| compound | symmetry | case | theory | remark | result | observed |
|---|---|---|---|---|---|---|
| YInN2 | P4/mmm | -1% uniaxial strain along [110] | PET-MAD-S 1.6 (machine-learned potential) | - | V/N 13.7 Å^3/atom | - |
| Pt2SbAs | P-6m2 | -1% biaxial strain in the (0001) plane | PBEsol | - | strain perpendicular to the (0001) plane 0.973 % | - |
| Ni8GeSi7 | Cm | +0.8% biaxial strain in the (001) plane | GFN1-xTB (tight binding) | doubtful: it relaxed to a cell whose proportions differ from the given one's by over 8% | total energy per atom referenced to zero strain 0.453 meV per atom; mean in-plane normal stress in the tension-positive convention 0.392 GPa | - |
| V2STe2 | P-6m2 | no spin | optB86b-vdW | - | N(E) within ~0.4 eV of E_F 1.046 states/eV per atom | - |
| Al5ZnO8 | F-43m | - | vdW-DF-C09 | - | N(E) within ~0.4 eV of E_F 0.088 states/eV per atom | - |
| B3 ZnO | - | - | LDA | - | incompressibility 163 GPa | ZnO (hexagonal, P63mc): bulk modulus 143 GPa (polycrystal, 293 K) |
| MgZn3O4 | R3m | +2% uniaxial strain along [1-100] | PBEsol | - | V/N 11.9 Å^3/atom | - |
| EuGe2-type CaSi2 | - | -0.75% biaxial strain in the (11-20) plane | MACE-MPA-0 (machine-learned potential) | - | softest optical mode frequency at q = 0 (negative if unstable) 177.3 cm⁻¹ | - |
| Al8C4S3O | R3m | +1.5% biaxial strain in the (0001) plane | PBEsol | - | strain perpendicular to the (0001) plane -0.702 % | - |
| CsNaCl2 | R-3m | - | RPBE | - | enthalpy of formation -1.80 eV atom⁻¹ | - |
| WRu2 | P-3m1 | on the lattice of WMo2 | LDA | - | softest optical mode frequency at q = 0 (negative if unstable) -86.96 cm⁻¹ | - |
| BaSrHf2O6 | P4/mmm | - | HSE06@PBE | - | calculated E_gap 5.46 eV | - |
| CaMnC2O6 | R-3 | on the lattice of CaMgC2O6 | B3LYP | - | magnetization M 0.50 Bohr magnetons per atom | - |
| H2MnFeO4 | Pmc21 | - | r²SCAN | - | enthalpy of formation -1.58 eV atom⁻¹ | - |
| spinel CdAl2O4 | - | -0.8% uniaxial strain along [001] | GLLB-SC | doubtful | harmonic average of the effective mass of holes over crystal directions 0.899 m₀ | - |
| Sn2Si6CGe7 | P3m1 | - | PET-OMat-S (machine-learned potential) | without LO-TO splitting | highest-frequency Γ mode without LO–TO splitting 695 cm⁻¹ | - |
| KYCr2O6 | P4/mmm | - | PET-OMat-S (machine-learned potential) | - | V/N 11.3 Å^3/atom | - |
| Sm2NiAlO6 | P4/mmm | at 4.5 GPa | PBE | - | N(E) within ~0.2 eV of E_F 1.326 states/eV per atom; electron spin polarization in an energy window around E_F 93.24 %; largest on-site spin moment 5.096 μ_B | - |
| VCo2NiSi2 | Pmc21 | +1.6% biaxial strain in the (001) plane | SevenNet-0 (machine-learned potential) | - | total energy per atom referenced to zero strain 3.026 meV per atom; mean in-plane normal stress in the tension-positive convention 2.421 GPa | - |
| InN | - | +3% biaxial strain in the (0001) plane | PBEsol | without LO-TO splitting | highest-frequency Γ mode without LO–TO splitting 533 cm⁻¹ | InN (F-43m): highest zone-centre phonon 457 cm⁻¹ (film, Raman scattering) |
| L10 TiRh | - | -2% biaxial strain in the (110) plane | LDA+SOC | - | calculated E_gap 0.00 eV | unstrained TiRh (phase not stated): band gap 0 eV (a metal, no gap) |
| 4H-SiC | - | started as P63mc | PBE | - | elastic Debye temperature θ_D 1144 K | Debye temperature 1300 K (4H, 300 K) |
| α-Ca | - | - | PBE+D3 | - | avg. Fermi velocity v_F 3.772 10⁵ m/s | - |
| CrMoN2 | P-3m1 | P-3m1 order with 62% unlike pairs | r²SCAN | doubtful: it includes the strain energy of another functional's geometry | total-energy difference E − E(ordered Cc) -1.155 meV per atom | - |